Simulation summary

* MoP2 (Cmc21), under 9 GPa pressure: r²SCAN+rVV10 density of states within about 0.2 eV of the Fermi level 0.149 states/eV per atom
* Na2CsAsO4 (I-42m): PBEsol mean electron mass 0.42 m_e
* ordered Mg0.4Zn0.6S0.8Se0.2 (Imm2): r2SCAN mean electron mass 0.21 m_e
* Rb3VSeTe3 (R3m), on the lattice of Rb3NbSeTe3: PET-OMat-S (machine-learned potential) bulk modulus 9 GPa
* Pt3V (P63/mmc), nonmagnetic calculation: HSE06 volume 14.5 Å³/atom; vs experiment: Pt3V (Pm-3m): volume 14.59 Å³/atom (diffraction)
* Al3AgNi4 (P4/mmm): PET-OMat-S (machine-learned potential) energy of formation -0.45 eV/atom
* Ga2TeSe4 (C2/m): HSE06+D3 lattice constant a 12.80 Å, lattice constant b 3.867 Å, lattice constant c 9.601 Å, density 5.061 g/cm³, mean distance to the nearest neighbour 2.446 Å, β of the conventional cell 126.4 °
* C7H5IO2 (P21): r²SCAN+rVV10 hole mass (harmonic mean over directions) 1.837 m_e
* LiAgIn2Se4 (Ama2): r2SCAN energy relative to the I-4 order 49.29 meV/atom
* Ca2CoBiO6 (C2/m): PBEsol calculated smallest direct gap 0.193 eV
* ordered Sc3Sn0.5Ge0.5S2 (C2/m): PBEsol volume 18.6 Å³/atom
* Sc2TlRbSe4 (P-6m2), keeping the RbTlSc2S4 lattice: HSEsol calculated band gap 1.23 eV
* orthorhombic CsPbBr3 (Pnma), -1.5% biaxial strain in the (010) plane: PBEsol volume 36.1 Å³/atom; vs experiment: unstrained CsPbBr3 (Pnma): volume 39.66 Å³/atom (293 K, diffraction)
* Ir10VNb (C2/m): PBEsol density of states within about 0.4 eV of the Fermi level 0.710 states/eV per atom, shear modulus (Hill average) 223.3 GPa, Young's modulus (Hill average) 554.4 GPa, Poisson's ratio (Hill average) 0.241, longitudinal speed of sound in a polycrystal 5.691 km/s, transverse speed of sound in a polycrystal 3.323 km/s
* CoRu3Sc2 (R-3m), under uniaxial strain of +2% in the [0001] direction, other dimensions fixed: PBEsol+DMFT largest lasting moment of a d shell in the paramagnet 0.344 μB, largest instantaneous moment of a d shell 1.532 μB, mass enhancement of the quasiparticles 1.331
* ordered Zr0.75Ti0.25O2 (Pmm2): HSE06 calculated smallest direct gap 4.397 eV
* Ni4VHf3 (P4/mmm): N12 volume 14.6 Å³/atom
* Co3Cu2AgSb6 (R-3), on the lattice of Co3AgPd2Sb6: OFR2 calculated band gap 0.00 eV
* AlB3NP3 (Pm): r2SCAN energy of formation -0.20 eV/atom
* Cs2FeSe2O6 (R-3m): MACE-MPA-0 (machine-learned potential) bulk modulus 31 GPa
* WCs2Br4I2 (I4/mmm): SevenNet-l3i5 (machine-learned potential) lowest optical phonon at the zone centre (negative if imaginary) 21.27 cm⁻¹
* CaSn2Se3 (P-3m1): r2SCAN hole mass (harmonic mean over directions) 0.172 m_e, median energy of the optical transitions 3.274 eV
* Ni2CoFe5 (I4/mmm), ε_biax = +2% in the (001) plane: PBEsol strain normal to the (001) plane -2.215 %
* TaNbW2 (Fm-3m): HSEsol calculated band gap 0.00 eV